First-principles data

Q: What does PBE+D3(BJ) give for substitutional Bi on the Te site (Bi_Te) (next to 3 Ta) in Sc1 Se2 Ta1 Te2 [P3m1] (doped with 25% bismuth)?
A: The a-axis length is 3.511 angstrom, the lattice parameter c is 13.78 angstrom, the average distance from the impurity site to the 3 nearest atoms is 3.108 angstrom and the per-atom volume change ΔV/V0 is -1.148 %.

Q: What does DFT (PBEsol) give for a thin (0001)-oriented layer of Fe3 Ni2 (t_film ≈ 8 Å, surface ∥ parent {111}_cubic, outermost Fe → W)?
A: The net magnetic moment μ is 0.83 μ_B/atom.

Q: What does PW91 give for the La1 P2 Ru2(101) surface [I4/mmm] (7.6 Å thick film) (remark: doubtful: the cells may differ in a second way, such as a distortion that only some of them made, so their differences needn't come from the stated change)?
A: The workfunction is 4.75 eV.

Task: estimate the DFT (PBEsol) result for a neutral Ga self-interstitial (Ga_i) in Cu2 Ga1 O4 Sc1 [P-3m1] (calculated in a cell of 32 atoms).
Answer: maximum host-atom displacement 1.695 angstrom

Task: estimate the r2SCAN meta-GGA result for the Cu5 Pt1(100) surface [C2/m] (12.9 Å thick film).
Answer: workfunction 4.92 eV

Q: What does DFT (PBEsol) give for N6 Ti5 Zr1 [C2/m]?
A: The mean atomic volume is 9.8 Å3/atom.

Task: estimate the RPBE+D3 result for InGaSSe [P63mc].
Answer: calculated band gap 0.68 eV

Task: estimate the RPBE result for the ordered In0.5Ga0.5N(010) surface [Cm] (8.4 Å thick film) (remark: doubtful: it includes the strain energy of another functional's geometry).
Answer: surface energy γ 1.36 J/m²

Task: estimate the DFT (PBEsol) result for the Fe2 Pb1 Ru1(110) surface [Fm-3m] (6.5 Å thick film).
Answer: workfunction 4.39 eV

Q: What does vdW-DF give for Cd6 S5 Se1 [Cm]?
A: The ΔEf is -0.77 eV per atom.

Q: What does r2SCAN meta-GGA give for N6 Ta5 V1 [P-6]?
A: The density of states within about 0.4 eV of the Fermi energy is 0.155 states/eV per atom.

Q: What does DFT (PBE) give for substitutional As on the Ge site (As_Ge) (next to 3 Ge and 1 Si) in Ge2 Si1 [P3m1] (+4.5% (0001) biaxial strain ({111} of the parent cubic lattice), 6.25% As-doped)?
A: The calculated gap between the highest occupied and lowest unoccupied levels is 0.000 eV.

Task: estimate the DFT (PBE) result for a neutral Hf vacancy (V_Hf) (site 1 of 3) in ordered Hf0.75Ti0.25N [Pmm2] (32-atom cell, μi = μi(pure element)).
Answer: formation energy E_f 3.72 eV

Task: estimate the r2SCAN meta-GGA result for In2GaAsP2 [Cc].
Answer: calculated min. direct gap 0.969 eV

Q: What does MACE-MPA-0 (machine-learned potential) give for Cu5 W1 [P6322] (remark: without LO-TO splitting)?
A: The top zone-centre optical mode is 221 cm⁻¹.

Task: estimate the DFT (PBE) result for In substituting for Li in LiMg2Ga [Fm-3m] (1 in 8) (remark: doubtful: the k-mesh, or the interpolation on it, may be too coarse).
Answer: density of states within about 0.4 eV of the Fermi energy 0.246 states/eV per atom

Q: What does PET-OMat-S (machine-learned potential) give for ordered Hf0.75Zr0.25GeSi [C222]?
A: The B0 is 122 GPa.

Task: estimate the SevenNet-l3i5 (machine-learned potential) result for Co3 Ir1 [P-6m2].
Answer: mean atomic volume 12.2 Å3/atom

Q: What does DFT-LDA give for the ordered Zr0.5Ti0.5N(11-20) surface [R-3m] (4.6 Å thick film)?
A: The average nearest-neighbor distance ⟨dNN⟩ is 2.088 angstrom, the film thickness measured between the outermost atomic centers is 2.997 angstrom and the smallest interatomic separation is 2.009 angstrom.

Q: What does optB88-vdW give for substitutional B on the C site (B_C) in spherocobaltite (cobalt carbonate) (doped with 12.5% boron) (remark: not the ground state)?
A: The cell spin magnetic moment is 24.96 Bohr magnetons and the maximum local spin moment is 2.665 Bohr magnetons.

Task: estimate the rev-vdW-DF2 result for Mo1 S1 Se1 [Cm].
Answer: me* 0.62 mₑ

Task: estimate the DFT (PBE) result for a (001) film of NaHg (about 8 Å thick, with Au for the outermost Hg).
Answer: calculated band gap 0.00 eV

Q: What does DFT (PBEsol) give for a neutral Ga vacancy (V_Ga) (site 1 of 2) in Ga2 In1 N6 Sc3 [P3m1] (calculated in a cell of 48 atoms)?
A: The calculated largest gap near EF is 1.054 eV and the calculated gap between the highest occupied and lowest unoccupied levels is 0.000 eV.

Q: What does r2SCAN meta-GGA give for a sheet of TaTi2Se6?
A: The workfunction is 5.15 eV.

Task: estimate the PET-OMat-S (machine-learned potential) result for Ga1 In1 S3 [R3c].
Answer: mean atomic volume 20.8 Å3/atom

Q: What does r2SCAN meta-GGA give for neutral Zr on the Hf site (Zr_Hf) in ordered Hf0.5Zr0.5N [P-6m2] (referenced to the elemental phases, 36 atoms per supercell, biaxial ε∥ = -1.2% in (0001)) (remark: doubtful: it includes the strain energy of another functional's geometry)?
A: The formation energy E_f is 0.13 eV.

Task: estimate the revPBE result for the rutile titanium dioxide(001) surface (4.4 Å thick film).
Answer: ionization potential (IP) 5.21 eV
In the lab, the (001) surface of TiO2 (P42/mnm) shows an ionisation energy of 7.57 eV (single crystal, (001) face, UPS work function plus XPS valence-band edge).

Q: What does DFT (PBE) give for a thin (001)-oriented layer of niobium carbide (NbC) (ca. 11 Å thick)?
A: The a-axis length is 3.171 angstrom, the average nearest-neighbor distance ⟨dNN⟩ is 2.186 angstrom and the z_max − z_min of the atomic positions is 9.066 angstrom.

Q: What does MACE-MPA-0+D3(BJ) (machine-learned potential) give for Al3 As5 Ga2 In1 P1 [Cm]?
A: The Voigt–Reuss–Hill shear modulus is 34.05 GPa, the Hill-averaged Young's modulus is 89.44 GPa, the highest Γ-point phonon frequency of the simulation cell is 400.8 cm⁻¹, the alloy formation enthalpy from the Cm parent compounds InGa2Al3P6 and InGa2Al3As6 is -4.057 meV/atom, the Poisson's ratio (Voigt–Reuss–Hill average) is 0.313 and the hardness (Vickers, empirical estimate) is 5.142 GPa.

Task: estimate the LAK result for the (100) surface of HPbOBr [Pnma] (3.6 Å film).
Answer: ionization potential (IP) 6.26 eV

Task: estimate the DFT (PBE) result for the Cr7 W6(10-11) surface [R-3m] (8.2 Å thick film) (remark: doubtful).
Answer: workfunction 4.41 eV

Task: estimate the DFT (PBE) result for Ca3CdF8 [Pm-3m].
Answer: highest Γ-point phonon frequency of the simulation cell 379.5 cm⁻¹ and alloy formation enthalpy from the Fm-3m parent compounds CaF2 and CdF2 1.139 meV/atom